Computed values

Within PBE+U, vaesite (nickel disulfide) is found to have a unit-cell parameter a of 5.830 Å. In experiments on it, a = 5.676 Å (pyrite). Ni₄B₃ (Pnma, orthorhombic) was studied in GGA-PBE, where its unit-cell parameter a equals 11.958 Å, its b-axis lattice constant equals 3.000 Å and its unit-cell edge length c equals 6.578 Å. In the lab, it shows a = 11.954, b = 2.982, c = 6.568 Å (diffraction, on the paper's own axes). PrLuSe₃ (Cmcm, orthorhombic) was studied in rev-vdW-DF2, where its unit-cell parameter a equals 4.025 Å, its b-axis lattice constant equals 13.028 Å and its unit-cell edge length c equals 9.940 Å. In experiments on PrLuSe3 (Cmcm), a = 4.005, b = 12.996, c = 9.865 Å (single crystal, 193 K, single-crystal X-ray diffraction, on the paper's own axes). Within r2SCANh, Ba₃Gd₂P₄S₁₆ (Pbcn, orthorhombic) is found to have a unit-cell parameter a of 19.301 Å, a b-axis lattice constant of 10.345 Å and a unit-cell edge length c of 12.835 Å. Experimentally, it has a = 19.127, b = 10.28, c = 12.648 Å (293 K, diffraction, on the paper's own axes). kesterite-type CZGS was studied in r2SCAN+rVV10, where its unit-cell parameter a equals 5.285 Å and its unit-cell edge length c equals 10.486 Å. When it is measured, a = 5.342, c = 10.51 Å (X-ray diffraction). CsCdAuS₂ (Cmme, orthorhombic) was studied in BEEF-vdW, where its unit-cell parameter a equals 6.872 Å, its b-axis lattice constant equals 14.338 Å and its unit-cell edge length c equals 6.266 Å. As measured, CsCdAuS2 (Cmme) has a = 6.583, b = 14.055, c = 6.037 Å (diffraction, on the paper's own axes). Within vdW-DF3-opt2, YCu2 (Imma) is found to have a unit-cell parameter a of 4.256 Å, a b-axis lattice constant of 6.778 Å and a unit-cell edge length c of 7.305 Å. As measured, YCu2 (Imma) has a = 4.308, b = 6.891, c = 7.303 Å (diffraction, on the paper's own axes). Within GGA-PBEsol, RbBiGeS4 (P21/c) is found to have a unit-cell parameter a of 6.560 Å, a b-axis lattice constant of 6.737 Å, a unit-cell edge length c of 17.858 Å and an interaxial angle β of 107.80 °.